Simulation summary

Task: estimate the BEEF-vdW result for LaYSbBi (space group R3m) (+2% uniaxial strain along [11-20]).
Answer: DOS within ~0.2 eV of EF 0.147 states/eV per atom

Task: estimate the HSE06 result for Pt5Cd (space group Cmmm) (remark: doubtful: it includes the strain energy of another functional's geometry).
Answer: enthalpy of formation -0.21 eV atom⁻¹

Q: What does r2SCAN give for In1 Ni4 (space group Imma, No. 74)?
A: The total magnetic moment per atom is 0.31 Bohr magnetons per atom.

Q: What does LDA give for Ni1 Pt1 Rh6 (space group Cmmm, No. 65)?
A: The DOS within ~0.2 eV of EF is 1.573 states/eV per atom and the max. atomic spin moment ms is 0.000 Bohr magnetons.

Task: estimate the PBEsol result for MnSe (space group P63/mmc) (remark: not the ground state).
Answer: atomic volume 17.3 Å³/atom
When MnSe (P63mc) is measured, the volume is 24.70 Å³/atom (diffraction).

Task: estimate the PBEsol result for Ni1 Sn4 (space group P3₁21, No. 152).
Answer: single-crystal elastic constant C33 119.4 GPa, single-crystal elastic constant C44 28.55 GPa, Poisson's ratio (Voigt–Reuss–Hill average) 0.339, vL (polycrystal) 3.660 km/s, polycrystalline transverse sound velocity 1.807 km/s and ΘD (elastic) 214.6 K

Q: What does SCAN give for As2 Ba3 Sb1 (space group P6̄2m, No. 189)?
A: The calculated band gap Eg is 0.42 eV.

Q: What does HSE06 give for Cu1 Fe2 I1 O6 (space group R3, No. 146) (in the unit cell of CuNi₂IO₆)?
A: The max. atomic spin moment ms is 4.098 Bohr magnetons.

Q: What does SevenNet-0+D3(BJ) (machine-learned potential) give for In1 Mg2 O6 Sb1 (space group R3, No. 146)?
A: The enthalpy of formation is -2.15 eV atom⁻¹.

Task: estimate the r2SCAN result for Ba1 O8 Se2 Tl2 (space group R3̄m, No. 166).
Answer: electron effective mass 0.60 m0

Task: estimate the HSE06 result for Ac2O3 (space group P-3m1) (remark: doubtful).
Answer: hole effective mass (harmonic mean over directions) 1.323 m0

Task: estimate the LC-ωPBE result for Hg1 Mg1 Se1 Te1 (space group Pmn2₁, No. 31).
Answer: calculated band gap Eg 5.65 eV

Task: estimate the LDA result for Ca2Au10AlGa (space group P-4m2).
Answer: DOS within ~0.4 eV of EF 0.344 states/eV per atom

Q: What does PBEsol give for Ag2 Ce1 N2 (space group P3̄m1, No. 164)?
A: The atomic volume is 14.6 Å³/atom.

Q: What does HSE06 give for Cd2 Mg1 S2 Se1 (space group I4mm, No. 107) (remark: doubtful: it includes the strain energy of another functional's geometry)?
A: The enthalpy of formation is -0.88 eV atom⁻¹.

Q: What does SevenNet-l3i5 (machine-learned potential) give for As8 In1 Pb1 Si2 Zn4 (space group Amm2, No. 38) (+2% [010] uniaxial strain)?
A: The strain energy is 1.724 meV/atom and the axial stress under uniaxial loading (tensile positive) is 1.134 GPa.